First-principles data

Formula, Symmetry, Case, Functional, Theoretical largest eigenvalue gap in the neighborhood of the Fermi level [eV], Theoretical highest occupied to lowest unoccupied eigenvalue gap [eV], experimental value
w-boron nitride, #186, "Ga(B) center, 1 in 36", HSEsol, 6.318, 6.318, "undoped BN (hexagonal layered, P63/mmc): band gap = 6.08 eV (two-photon excitation spectroscopy)"